formula	symmetry	theory	result	measured
Mg-Pd-Sn compound MgPd2Sn2	P-4m2	r2SCAN	min. plasma freq. over all directions 5.67 eV; free-carrier plasma frequency along the direction where it is highest 6.35 eV; root-mean-square band velocity at E_F 8.27 10⁵ m/s; product of bulk resistivity and electron mean free path 11.4 10⁻¹⁶ Ω m²; ρ_0λ along the optimal transport axis 10.5 10⁻¹⁶ Ω m²; resistivity times electron mean free path along the axis where the product is largest 13.8 10⁻¹⁶ Ω m²	-
KNa(OCN)2	R3m	r2SCAN	theoretical E_g 4.88 eV	-
Ni-Rh-Be compound NiRhBe2	Fm-3m	PBEsol	300 K nanowire resistivity for a square cross section 8 nm on a side 15.7 μΩ·cm	-
Sr3SnSeS3	R3m	a calculation of effective masses (r2SCAN on HSE06's structure, without spin-orbit coupling)	direction-averaged hole mass 0.25 m_e; DOS effective mass of electrons m_de 0.78 m_e; effective electron mass m_n* in the direction of lowest mass 0.39 m_e; maximum directional electron effective mass 0.59 m_e; splitting between the lowest and next conduction bands at the conduction band minimum 0.11 eV; density of states effective mass of holes m_dh 0.23 m_e	-
rubidium tetrafluoroaurate	I4/mcm	r2SCAN	volume per atom 19.0 Å³/atom	volume = 18.86 Å³/atom (diffraction)
Bi2O2(C4O4)	C2/m	HSE06	theoretical direct band gap 3.42 eV	-
niobium tin carbide MAX phase	P63/mmc	r2SCAN	total magnetic moment per atom 0.00 μ_B/atom	-
CsK2P11 (cesium potassium phosphide)	R32	r2SCAN+rVV10	volume per atom 30.4 Å³/atom	-
GaSeBr	P3m1	r2SCAN+rVV10, averaged at 300 K	direction-averaged hole mass 2.22 m_e	-
hydrogen chloride	P213	r2SCAN+D4	total magnetic moment per atom 0.00 μ_B/atom	-
Cs3NaO	P63/mmc	r2SCAN	high-frequency dielectric constant ε_∞ (r2SCAN) 8.92	-
CuGaGeS4	I-4	r2SCAN	volume per atom 20.5 Å³/atom	-
In2GaPS2	P3m1	r2SCAN+rVV10	DOS effective mass of electrons m_de 0.16 m_e; effective electron mass m_n* in the direction of lowest mass 0.12 m_e; maximum directional electron effective mass 0.20 m_e; splitting between the lowest and next conduction bands at the conduction band minimum 1.21 eV; density of states effective mass of holes m_dh 1.02 m_e; hole effective mass in the lightest direction 0.14 m_e	-
Pr2CoScO6 (praseodymium cobalt scandium oxide)	P21/c	r2SCAN	electronic dielectric constant 5.48; lowest optical phonon frequency 89 cm-1; highest phonon frequency at Γ with the non-analytical term correction 712 cm-1; maximum principal refractive index n_max 2.35; largest principal Born effective charge of Sc 4.63 e	-
NaCuCO3	Pnma	r2SCAN+rVV10 with independent particles and HSE06's gap	ion-clamped dielectric constant within the independent-particle approximation (IPA) 3.40; ν_d 15.7; polarization-dependent absorption edge shift 1.27 eV; photovoltaic efficiency limit for an absorber thickness of 500 nm 0.9 %; abs. coeff. (589 nm) 0.00 per μm	-
LiSc2O3	C2/m	r2SCAN	smallest principal plasma frequency ħω_p 3.69 eV; solar absorptance α_s (flat surface) 50 %; Q_LSP (−ε′/ε″) at 633 nm 1.03; reflectivity at 633 nm 50 %; visible light transmittance of a film 10 nm thick 87 %; ΔR between polarizations at 633 nm 24 points	-